Simulation summary

At the r²SCAN level, La4V6O19 in #5 shows a largest on-site spin moment of 0.880 Bohr magnetons. At the HSE level, a 2D sheet of ScGe2SbS5 (remark: doubtful: the run may have ended in a false, metastable or unconverged electronic or spin state) shows an ionization potential of 6.68 eV. At the HSE06@PBE level, Ga2Al2SnO8 in C2/m shows a computed energy gap of 4.54 eV. At the GGA-PBEsol level, CeYCo6B4 in #191 shows a volume of 10.6 Å³/atom. At the GGA-PBE level, Sc7InN8 in #10 (uniaxial strain ε = -3.6% along [001]) shows a largest N–ligand distance in the first coordination shell of 2.357 Å and a mean transverse strain ε_trans of 0.750 %. According to GGA-PBE, TaVNb2O10 in #1 ((010) biaxial strain, ε_∥ = -4.5%, ε_⊥ = 0) has a strain energy per atom of 55.49 meV per atom and a mean in-plane stress σ_∥ (positive = tensile) of -13.06 GPa. At the DFT-LDA level, AuGaO2 in #99 shows an average electron speed at the Fermi level of 2.247 10⁵ m/s. At the DFT-LDA level, VSn2S6 in #164 ((0001) biaxial strain, ε_∥ = +2%, ε_⊥ = 0) shows a net magnetic moment μ of 0.12 Bohr magnetons per atom. At the r²SCAN level, SrSnO3 in #74 shows an enthalpy of formation of -2.55 eV per atom. According to EAM (force field), Pd2Fe3 in #139 has a volume of 12.7 Å³/atom. At the GGA-PBE level, GdErV2O8 in #119 shows a net magnetic moment μ of 0.83 Bohr magnetons per atom. According to PET-MAD-S 1.6+D3(BJ) (machine-learned potential), ZnO in #194 has an E − E_ZB of 295.6 meV per atom. At the LAK level, TiSi3O8 in #12 (remark: doubtful: it includes the strain energy of another functional's geometry) shows an enthalpy of formation of -2.91 eV per atom. Experiment gives ScAlO3 (Pnma) at ambient pressure a volume of 9.30 Å³/atom (diffraction). According to GGA-PBEsol, ScAlO3 in #161 (pressurized to 2.5 GPa) has a volume of 9.7 Å³/atom. According to PET-OMat-S (machine-learned potential), MnCoPtNi in #47 ((001) biaxial strain, ε_∥ = +4.5%, ε_⊥ = 0) has a strain energy per atom of 48.17 meV per atom and a mean in-plane stress σ_∥ (positive = tensile) of 12.35 GPa. According to PET-MAD-S 1.6 (machine-learned potential), δ-WN (uniaxial strain ε = +1.2% along [1-100]) (remark: without LO-TO splitting) has a top zone-centre optical mode of 446 cm-1. According to LAK, alpha-quartz GeO2 (+1% (0001) biaxial strain) (remark: doubtful) has a harmonic mean of the directional hole effective masses of 4.948 m_0. At the revPBE+U+D4 level, Mg3ZnO4 in Pm-3m (+2.25% shear strain between [001] and [110]) shows a CBM effective mass of 0.28 m_0. In experiments on unstrained Cu2NiSn (Fm-3m), the volume is 13.26 Å³/atom (diffraction). At the GGA-PBEsol level, Cu2NiSn in #6 (uniaxial strain ε = -0.5% along [100]) shows a volume of 13.3 Å³/atom. At the GGA-PBEsol level, CdZn2S2Se in #119 (+2% [100] uniaxial strain, lateral dimensions fixed) shows a computed energy gap of 1.15 eV. In the lab, unstrained Fe2O3 (maghemite (γ)) shows a saturation moment per atom of 0.476 μB (0 K). According to GGA-PBEsol, Fe2O3 in #167 (+0.5% (10-10) biaxial strain) has a net magnetic moment μ of 0.40 Bohr magnetons per atom. Measurements on C (Fd-3m) find a volume of 5.67 Å³/atom (293 K, diffraction). According to LCBOP (force field), cubic diamond (C) has a volume of 5.7 Å³/atom. Experiment gives SnO2 (tetragonal, P42/mnm) a formation enthalpy of -577.63 kJ/mol (298 K). According to DFT-LDA, fluorite-type SnO2 has an enthalpy of formation of -1.85 eV per atom. According to GGA-PBE, LiNbO3-type LiTaO3 ((0001) biaxial strain, ε_∥ = +1%, ε_⊥ = 0) has a mean nearest-neighbour (NN) spacing of 1.966 Å, a shortest bond length from Li to its first coordination sphere of 2.105 Å and a largest Li–ligand distance in the first coordination shell of 2.324 Å.